Simulation summary

- Nb4P2O (P-6m2), using the V4P2O cell parameters: DFT (PBEsol) N(E) within ~0.2 eV of EF 0.630 states/eV per atom
- strontium titanate (SrTiO3) (Amm2), pressure: 4.5 GPa: DFT (PBEsol) a-axis length 3.866 Å, b-axis length 5.468 Å, c lattice constant 5.468 Å, density 5.272 g/cm^3, average nearest-neighbour interatomic distance 2.089 Å, shortest Sr–X distance (X in the first shell) 2.727 Å; vs lab value: SrTiO3 (isometric, Pm-3m) at ambient pressure: density = 5.13 g/cm³ (single crystal)
- TiOCl (Pmmn), -3% biaxial strain in the (001) plane: DFT (r2SCAN) calculated band gap 0.00 eV; vs lab value: unstrained TiOCl (Pmmn): optical gap = 2.0 eV (at an unstated temperature, by optical spectroscopy)
- LaN3O9 (C2221): DFT (PBEsol) density 2.549 g/cm^3, average nearest-neighbour interatomic distance 1.393 Å, a-axis length 10.55 Å, b-axis length 11.67 Å, c lattice constant 6.878 Å, ⟨dNN⟩ (N site, 4-fold coordination) 1.561 Å
- MoGeSi (Pnma), +2.4% biaxial strain in the (001) plane: DFT (PBEsol) N(E) within ~0.4 eV of EF 0.122 states/eV per atom, E_strained − E_unstrained 19.46 meV atom⁻¹, mean in-plane normal stress in the tension-positive convention 8.526 GPa
- K6Si2O7 (P21/c), +2.4% axial strain in the [010] direction: DFT (r2SCAN) a-axis length 6.398 Å, b-axis length 9.083 Å, c lattice constant 10.77 Å, density 2.613 g/cm^3, average nearest-neighbour interatomic distance 2.058 Å, shortest Si–X distance (X in the first shell) 1.625 Å
- ordered In0.5Ga0.5AlO3 (R3), (0001)-plane biaxial strain: -0.75%: SevenNet-0 (machine-learned potential) E_strained − E_unstrained 1.491 meV atom⁻¹, mean in-plane normal stress in the tension-positive convention -3.201 GPa
- MoNb2TiN4 (P-3m1), (0001)-plane biaxial strain: -1.5%: rev-vdW-DF2 N(E) within ~0.2 eV of EF 0.365 states/eV per atom
- SnCuO2, sheet: PBE+D3(BJ)+U (remark: doubtful) N(E) within ~0.2 eV of EF 0.243 states/eV per atom
- Bi2OSI2 (P-4m2): r2SCAN+D4 lowest optical phonon frequency at Γ (imaginary shown as negative) -101.5 1/cm
- WC-type tantalum carbide: SevenNet-0 (machine-learned potential) bulk elastic modulus 278 GPa; vs lab value: TaC (rock salt, Fm-3m): bulk modulus = 283 GPa (single crystal, from measured single-crystal elastic constants)
- CaCuOSe (Pmmm), on the lattice of CaCuOS: PBE+D4 calculated band gap 0.00 eV
- TiNaNI (R3m): DFT (PBE) (remark: doubtful: it includes the strain energy of another functional's geometry) enthalpy of formation -0.71 eV atom⁻¹
- Al2Ga3InAs6 (P3m1), (11-20)-plane biaxial strain: -1%: DFT (PBEsol) average volume per atom 23.3 Å3/atom
- ordered Sn0.75Si0.25O2 (Cmmm), +3% uniaxial deformation along [001], cell otherwise fixed: DFT (PBE) average electron effective mass 0.16 m0
- FeMn3La4Si4 (Pmm2), (001)-plane biaxial strain: +1.5%: WC net magnetization 0.43 μ_B/atom
- ordered GaTe0.25Se0.75 (P3m1), -1.5% axial strain in the [1-100] direction: HSE06@PBE calculated band gap 1.10 eV
- ordered Si0.125Ge0.875 (P3m1): GFN1-xTB (tight binding) (remark: without LO-TO splitting) maximum zone-center phonon frequency (no LO-TO splitting) 317 1/cm
- Mn5Ba6O15 (R3): PBE+U average volume per atom 14.9 Å3/atom
- Co (P4132): DFT (PBEsol) N(E) within ~0.4 eV of EF 1.067 states/eV per atom, degree of spin polarisation around EF -64.90 %, maximum site-projected spin moment 1.647 Bohr magnetons; vs lab value: Co (P63/mmc): ordered moment = 1.71 μB (powder, for Co)
- InBNSb (P3m1): DFT-LDA average volume per atom 16.1 Å3/atom
- BeLa2Sb2Te (P-6m2): LDA (VWN) calculated Eg (direct) 0.854 eV
- NbVTe5 (Amm2): DFT (PBE) N(E) within ~0.2 eV of EF 0.522 states/eV per atom, degree of spin polarisation around EF 34.40 %, maximum site-projected spin moment 1.878 Bohr magnetons
- Ga3PAs2 (P3m1), (0001)-plane biaxial strain: -0.75%: DFT (PBE) (remark: without LO-TO splitting) maximum zone-center phonon frequency (no LO-TO splitting) 344 1/cm